DFT results

GGA-PBEsol run on orthorhombic VOTe (space group Pmn21, No. 31) finished: volume per atom = 19 A^3/atom
GGA-PBE run on CoAuGe2 (space group Pmn21), -4.5% uniaxial strain along [100] finished: electronic DOS in a window of about ±0.2 eV centered on the Fermi energy = 0.405 states/eV per atom, E_strain = 5.812 meV/atom, uniaxial stress (+ tensile, − compressive) = -2.158 GPa
PW91+SOC run on Te (space group Pm-3m), +3.38% shear strain between [100] and [001] finished: calculated electronic band gap = 0.0 eV [lab value: unstrained Te (P3121): band gap = 0.33 eV]
optB88-vdW run on orthorhombic hafnium(IV) silicate (space group Fmmm, No. 69), -0.8% [010] uniaxial strain finished: electron band mass = 0.74 mₑ
GGA-PBEsol run on tetragonal Hf3ZrO8 (space group P-42m, No. 111), (001) biaxial strain, ε = -1% finished: lowest zone-center optical phonon frequency (negative if imaginary) = 87.21 1/cm, average high-frequency dielectric constant = 5.244, n∞ (orientational average) = 2.290, extraordinary minus ordinary refractive index = -0.086
DFT-LDA run on B2 TiPt finished: volume per atom = 15 A^3/atom [lab value: volume = 16.26 Å³/atom (diffraction)]
PBE+U run on LiPbFeF6 (space group P-31c) finished: net magnetic moment μ = 0.0 Bohr magnetons per atom
PET-OMAD-S (machine-learned potential) run on monoclinic Hg6S3Se2Te (space group Cm, No. 8) finished: volume per atom = 28 A^3/atom
MACE-MPA-0 (machine-learned potential) run on Ga3AlAs4 (space group Cm), -4.5% biaxial strain in the (010) plane, other dimensions held finished: E_strain = 56.84 meV/atom, mean in-plane stress σ∥ (positive = tensile) = -9.264 GPa
optB86b-vdW run on monoclinic LaScInBiO6 (space group Pm, No. 6) finished: direction-averaged hole mass mh (harmonic mean) = 2.241 mₑ
GGA-PBEsol run on rhombohedral NiCoO2 (space group R-3m, No. 166), with the lattice vectors of PtCoO2 (remark: doubtful) finished: electronic DOS in a window of about ±0.2 eV centered on the Fermi energy = 0.821 states/eV per atom, spin polarization P close to the Fermi level = -26.27 %
GGA-PBE run on trigonal HgSiN2 (space group P3m1, No. 156), (11-20) biaxial strain, ε = +1.2% (remark: doubtful) finished: electronic DOS in a window of about ±0.2 eV centered on the Fermi energy = 0.111 states/eV per atom